- ZnSc2GeN4 in I-42m, No. 121: MACE-MPA-0+D3(BJ) (machine-learned potential) lowest q = 0 optical phonon frequency ν_opt (minus sign if imaginary) 140.0 1/cm
- AlBiO3 in C2/m, No. 12: DFT-HSE06 formation enthalpy -2.10 eV/atom
- CrCo2CuN in P4/mmm: SevenNet-l3i5 (machine-learned potential) V/N 10.5 A^3/atom
- SrLaGa8 in C2/m, No. 12: MACE-MPA-0 (machine-learned potential) V/N 21.3 A^3/atom
- Ti5CrN6 in C2/m, No. 12: DFT-HSE06 (remark: not the ground state) DOS within ~0.4 eV of EF 0.256 states/eV per atom, spin polarization around the Fermi energy -6.12 %, highest spin magnetic moment among all atomic sites 2.438 μ_B
- Mg7MnO8 in P4/mmm: DFT-PBEsol net magnetic moment μ 0.31 μ_B/atom
- Kr in Fm-3m, No. 225: DFT (LDA) median energy of optical excitations 12.05 eV, structural energy difference ΔE relative to the hcp phase 0.01 meV atom⁻¹
- RbZn4As3 in P4/mmm, No. 123, (001) in-plane biaxial strain of +1%: DFT-HSE06 calculated minimum direct band gap 0.449 eV; vs expt.: unstrained RbZn4As3 (P4/mmm): band gap 0.58 eV (polycrystal, Arrhenius fit of intrinsic resistivity above 595 K)
- VWS3Se in P3m1, No. 156, at a pressure of 2 GPa: r2SCAN+D3(BJ) V/N 17.6 A^3/atom
- Fe3Co4Pd in Pm, No. 6, (001) in-plane biaxial strain of +0.75%: DFT-PBEsol distance from palladium to the furthest atom in its first coordination sphere 3.006 Å, out-of-plane strain normal to (001) -1.145 %
- KCrS2O8 in P-3, No. 147: DD-r2SCANH net magnetic moment μ 0.25 μ_B/atom; vs expt.: saturation moment per atom 0.25 μB (powder, 1.8 K, magnetisation against field)
- B2 NiTi: r2SCAN-L DOS within ~0.2 eV of EF 1.380 states/eV per atom, mean Fermi speed 3.363 10⁵ m/s